Simulation summary

According to DFT-PBEsol, HfK₂Cl₂I₄ (C2/m) (under uniaxial strain of -2.4% in the [001] direction) has a volume of 36 Å³ per atom.
According to vdW-DF3-opt2, ordered Li₀.₅Na₀.₅NbO₃ (Pmm2) has a volume of 13 Å³ per atom.
At the DFT (LDA) level, SnSc₂ (P6₃/mmc) shows a volume of 21 Å³ per atom.
According to DFT-r2SCAN, Mo3WO8 (Pm-3m) has a volume of 10 Å³ per atom.
At the r2SCAN+rVV10 level, Nb₂BC (Amm2) shows a volume of 11 Å³ per atom.
At the DFT-PBEsol level, ScNbCr4 (F-43m) shows a volume of 14 Å³ per atom.
At the PET-MAD-S 1.6 (machine-learned potential) level, ScNaS₂ (R3m) shows a volume of 20 Å³ per atom.
At the optPBE-vdW level, AgScSSe (Cm) (-1% biaxial strain parallel to (010)) shows a volume of 21 Å³ per atom.
At the DFT (LDA) level, B₂NP (P4̄m2) (-1.2% biaxial strain parallel to (110)) shows a volume of 8 Å³ per atom.
At the DFT-r2SCAN level, RhRu₅ (P6̄2m) shows a volume of 14 Å³ per atom.
At the DFT-PBEsol level, Al₃GaYN₅ (Imm2) (+1.5% biaxial strain parallel to (100)) shows a volume of 12 Å³ per atom.
At the DFT-r2SCAN level, Ag₂SrTe₂ (I4/mmm) shows a volume of 28 Å³ per atom.
At the DFT (LDA) level, PdTaGe (P6₃mc) shows a volume of 15 Å³ per atom.
Measurements on H4NF (P63mc) at ambient pressure find a volume of 10.17 Å³/atom (diffraction). At the DFT (LDA) level, H₄NF (P6₃mc) (external pressure of 3 GPa) shows a volume of 9 Å³ per atom.
Measurements on unstrained TeO2 (P41212) find a volume of 14.70 Å³/atom (diffraction). At the PET-MAD-S 1.6 (machine-learned potential) level, TeO₂ (Fdd2) (under uniaxial strain of -1% in the [010] direction) shows a volume of 16 Å³ per atom.
According to DFT-PBEsol, ordered K₀.₅Li₀.₅BeAs (P3̄m1) has a volume of 18 Å³ per atom.